In₂Rh₃Nb [P4/mmm] by r2SCAN (remark: without LO-TO splitting) -> highest zone-center phonon frequency 223 cm-1
InSr₂Ba [I4/mmm] by r2SCAN (remark: without LO-TO splitting) -> highest zone-center phonon frequency 105 cm-1
γ-InSe [R3m], at 3 GPa by rev-vdW-DF2 (remark: without LO-TO splitting) -> highest zone-center phonon frequency 231 cm-1; vs measured: InSe (γ (3R), R3m) at ambient pressure: highest zone-centre phonon = 225 cm⁻¹ (single crystal, A1 nonpolar mode, Raman scattering)
Ga₂In₂BAs₅ [I4̄m2] by GFN1-xTB (tight binding) (remark: without LO-TO splitting) -> highest zone-center phonon frequency 519 cm-1
BiPtBaO₆ [P312], uniaxial [112̄0] strain of -1% by MACE-MPA-0 (machine-learned potential) (remark: without LO-TO splitting) -> highest zone-center phonon frequency 567 cm-1
Sn₂CdMgSb₄ [I4̄] by PBEsol (remark: without LO-TO splitting) -> highest zone-center phonon frequency 254 cm-1
InTi₄SiN₂ [P6̄m2] by PBEsol (remark: without LO-TO splitting) -> highest zone-center phonon frequency 602 cm-1
AgHg2GaSe3S [Cm] by PET-OMat-S+D3(BJ) (machine-learned potential) (remark: without LO-TO splitting) -> highest zone-center phonon frequency 313 cm-1
CoMo [P4/mmm], (001)-plane biaxial strain: +1% by PBEsol (remark: without LO-TO splitting) -> highest zone-center phonon frequency 233 cm-1
rock-salt vanadium(IV) carbide [Fm3̄m] by r2SCAN (remark: without LO-TO splitting) -> highest zone-center phonon frequency 534 cm-1
CsBrF₂ [Pnnm], at a pressure of 8 GPa by PBEsol (remark: without LO-TO splitting) -> highest zone-center phonon frequency 456 cm-1
Ca3AuN [Pm-3m] by HSE06 (remark: without LO-TO splitting) -> highest zone-center phonon frequency 322 cm-1
Co₃Fe₂Mn [P4/mmm] by HSE03 (remark: without LO-TO splitting) -> highest zone-center phonon frequency 306 cm-1
IrCoW [Imm2] by PET-OMat-S (machine-learned potential) (remark: without LO-TO splitting) -> highest zone-center phonon frequency 202 cm-1
SnGaSb [P3̄m1], +3% [11̄00] uniaxial strain, lateral dimensions fixed by PBEsol (remark: without LO-TO splitting) -> highest zone-center phonon frequency 232 cm-1
ordered CdS₀.₅Se₀.₅ [P4̄m2] by PET-MAD-S 1.6 (machine-learned potential) (remark: without LO-TO splitting) -> highest zone-center phonon frequency 276 cm-1
TiPt4Al [Cmmm] by EAM (force field) (remark: doubtful: it relaxed to a cell whose proportions differ from the given one's by over 8%; without LO-TO splitting) -> highest zone-center phonon frequency 303 cm-1
Al₃CuNbTa [R3m] by PET-OMAD-S (machine-learned potential) (remark: without LO-TO splitting) -> highest zone-center phonon frequency 529 cm-1
MgCd3Te4 [P-4m2], on the lattice of MgZn3Te4 by r2SCAN (remark: without LO-TO splitting) -> highest zone-center phonon frequency 319 cm-1
Pd2NiIn4 [R-3m] by PBEsol (remark: without LO-TO splitting) -> highest zone-center phonon frequency 211 cm-1
WLuO₄ [P2/c], (010)-plane biaxial strain: +1.6% by MACE-MPA-0 (machine-learned potential) (remark: without LO-TO splitting) -> highest zone-center phonon frequency 690 cm-1
hydrogen [Pa3̄], at a pressure of 3 GPa by rVV10 (remark: without LO-TO splitting) -> highest zone-center phonon frequency 4368 cm-1; vs measured: H2 (P63/mmc) at ambient pressure: highest zone-centre phonon = 4150 cm⁻¹ (coherent Raman spectroscopy of the Q1(0) vibron)
PbHf₂ [Cmcm], in the Ti₂Pb lattice by MACE-MPA-0 (machine-learned potential) (remark: without LO-TO splitting) -> highest zone-center phonon frequency 188 cm-1
HfGeO4 [I41/amd] by r2SCAN (remark: without LO-TO splitting) -> highest zone-center phonon frequency 924 cm-1